First-principles data

Formula & Symmetry & Case & Method & Remark & Result & experiment \\
\hline
LuScS2Br2 & Pmm2 & - & HSE06+D3(BJ) & doubtful: it includes the strain energy of another functional's geometry & ΔHf -2.30 eV/atom & - \\
CdFe2O4 (cadmium iron oxide) & I41/amd & neutral point defect V_Cd, 28-atom simulation cell, with respect to the elemental phases & PBEsol & - & formation energy E_f 1.96 eV & - \\
Ni5CuAl4 & P4/mmm & - & PBEsol & - & c44 127.6 GPa; νH 0.349 & - \\
TlHBr2 & - & film with its surfaces parallel to the (100) planes, thickness ≈ 7 Å, indices referred to the ordered cell, I substituted for the outermost Br & HSE06 & - & CBM depth below vacuum 2.94 eV & - \\
Co3Pt4Ni(100) surface & I4/mmm & 7.5-Å-thick slab & PBEsol & - & vacuum work function 5.27 eV & - \\
InGa2N2As & P3m1 & - & PBEsol & - & electronic density of states near the Fermi level (within about 0.4 eV) 0.093 states/eV per atom & - \\
CoIn6Bi2(10-10) surface & P-62m & 6.9-Å-thick slab & PBEsol & - & surface formation energy 0.42 J/m^2 & - \\
Cs5Nb2S4Br9 & Immm & - & DD-RSH-CAM & - & computed width of the largest electronic gap close to EF 4.222 eV; computed highest occupied to lowest unoccupied eigenvalue gap 4.222 eV & - \\
Ba2BiTaO6 & R-3 & Rb substituting for Ba, 1 in 6 & M06-SX & doubtful & total magnetic moment per cell 1 μB & - \\
Na2LiRhH6 & Fm-3m & neutral point defect V_Na, 40-atom simulation cell, with respect to the elemental phases & vdW-DF2 & doubtful: it includes the strain energy of another functional's geometry & formation energy E_f 3.70 eV & - \\
CaPdZn11 & P-1 & Al substituting for Zn (next to 1 Ca, 1 Pd and 12 Zn), 1 in 22 & r²SCAN+D3(BJ)-ATM+SOC & - & electronic density of states near the Fermi level (within about 0.4 eV) 0.302 states/eV per atom & - \\
AgSbO3 (silver metaantimonate) & C2/m & - & GW (G0W0@r²SCAN) & - & computed width of the largest electronic gap close to EF 1.755 eV; computed highest occupied to lowest unoccupied eigenvalue gap 1.755 eV & AgSbO3 (R-3): optical gap = 2.5 eV (at room temperature, by spectroscopic ellipsometry, on a pressed pellet) \\
Co4NiAl5(110) surface & P4/mmm & 4.0-Å-thick slab & LDA & - & vacuum work function 4.89 eV & - \\
MgLaCuZn(110) surface & F-43m & 4.9-Å-thick slab & r2SCAN & - & mean NN distance 2.726 Å; slab thickness between the outermost nuclei 2.888 Å; separation of the closest pair of atoms 2.696 Å & - \\
ordered Rb0.2K0.8F(100) surface & C2/m & 11.0-Å-thick slab & PBEsol & - & surface formation energy 0.56 J/m^2 & - \\
Zn3Al & P4/mmm & - & LDA & - & electronic density of states near the Fermi level (within about 0.4 eV) 0.311 states/eV per atom & - \\
ordered Ga0.2Al0.8P0.2As0.8(010) surface & Cm & 4.0-Å-thick slab & HSE06 & - & computed min. direct gap 2.699 eV & - \\
IrInO4 & I41md & neutral Ir-on-In antisite, 24-atom cell & PBEsol & - & electronic density of states near the Fermi level (within about 0.4 eV) 0.525 states/eV per atom & - \\
TiSnTaS6 & Cm & - & r²SCAN+rVV10+SOC & - & V/N 20.9 A^3/atom & - \\
RaMn2O3 & C2/m & neutral point defect F_i, 36-atom supercell & r²SCAN+rVV10 & - & total magnetic moment per cell 1 μB; maximum local spin moment 4.216 μB & - \\
zincblende magnesium telluride & - & point defect Ag_Mg, substituted fraction x = 1/27 & r2SCAN & - & computed width of the largest electronic gap close to EF 2.751 eV; computed highest occupied to lowest unoccupied eigenvalue gap 0.000 eV & undoped MgTe (F-43m): band gap = 3.5 eV (quoted in the Experimental column of Table 1) \\
Rb2CaBr4 & C2/m & Se substituting for Br (next to 2 Ca), 1 in 20 & HSE06 & - & computed width of the largest electronic gap close to EF 2.722 eV; computed highest occupied to lowest unoccupied eigenvalue gap 2.063 eV; total magnetic moment per cell 1 μB & - \\
Ba2CuO4 & I4/mmm & (001) surface, 12.8 Å film & r2SCAN & - & mean NN distance 2.157 Å; slab thickness between the outermost nuclei 10.22 Å; separation of the closest pair of atoms 1.884 Å & - \\
MgTiIrRh & F-43m & neutral point defect Ti_Ir, 32-atom simulation cell, with respect to the elemental phases & r2SCAN & - & formation energy E_f 3.00 eV & - \\